FeGaIrPd (F-43m, cubic) by hybrid DFT (HSE06) -> formation energy from the elements -0.51 eV/atom
As2Ge4K4PSb (Cm, monoclinic) by LAK (remark: doubtful: it includes the strain energy of another functional's geometry) -> formation energy from the elements -0.34 eV/atom
Ta5Nb3N6 (C2/m) by HSE12+SOC -> theoretical VBM–CBM gap 0.00 eV
CdPd3 (Pm-3m, cubic) by DFT (r2SCAN) -> volume 16.0 Å3/atom
N5Ti4W (I4/mmm, tetragonal) by SCAN+rVV10 (remark: doubtful: it includes the strain energy of another functional's geometry) -> formation energy from the elements -1.60 eV/atom
AgF6V (R-3, rhombohedral) by DFT (LDA) -> theoretical VBM–CBM gap 0.96 eV
zinc-blende ZnS (F-43m, cubic) by DFT (PBEsol) -> volume 19.2 Å3/atom; vs observed: volume = 19.78 Å³/atom (diffraction)
InMgN (P4/nmm, tetragonal) by MVS -> DOS within ~0.2 eV of EF 0.505 states/eV per atom
beta-cristobalite silicon(IV) oxide (I-42d, tetragonal), applied [100]–[001] shear of +2.25% by SG4 (remark: doubtful) -> mh* (harmonic average over directions) 2.743 m_e
CrIr2Sn (Fm-3m, cubic) by HLE17 -> DOS within ~0.2 eV of EF 0.639 states/eV per atom, average electron speed at the Fermi level 2.765 10⁵ m/s, electron spin polarization in an energy window around EF 75.38 %, maximum site-projected spin moment 3.779 μ_B
In2OY4 (P21/m, monoclinic), +1% biaxial strain parallel to (001) by SOGGA11 -> DOS within ~0.4 eV of EF 0.581 states/eV per atom
AlCo8Ga4Mn3 (Pm-3m, cubic) by PBEsol+DMFT -> highest long-lived on-site d-electron moment in the paramagnetic (PM) phase 3.258 μ_B, largest equal-time local magnetic moment of any d shell 3.476 μ_B